DFT results

[r2SCAN] thallium iron selenide (Tl₂FeSe₂) in Ibam (remark: not the ground state): volume = 28.3 Å³/atom
[PBEsol] hafnium zirconium gallium oxide (Hf₅ZrGa₂O₂) in Amm2: volume = 16.0 Å³/atom
[rigid-ion Morse (force field)] Mg2GeO4 in I4/mmm, at 16 GPa: volume = 9.6 Å³/atom; vs experiment: Mg2GeO4 (Fd-3m) at ambient pressure: volume 10.01 Å³/atom (diffraction)
[EAM (force field)] intermetallic TiCu₂Al in P6₃/mmc, biaxially strained by +0.75% in the (0001) plane: volume = 15.6 Å³/atom; vs experiment: unstrained TiCu2Al (Fm-3m): volume 13.66 Å³/atom (diffraction)
[PBEsol] intermetallic Ru₃Cu₇ in Cm: volume = 12.1 Å³/atom
[PET-OMAD-S (machine-learned potential)] GeSnC in I-4m2: volume = 18.3 Å³/atom
[r2SCAN] hafnium gallium silicide (Hf₂GaSi₂) in Immm: volume = 16.7 Å³/atom
[PET-OMat-S (machine-learned potential)] beryllium nickel palladium oxide (Be₂NiPdO₆) in R3: volume = 9.1 Å³/atom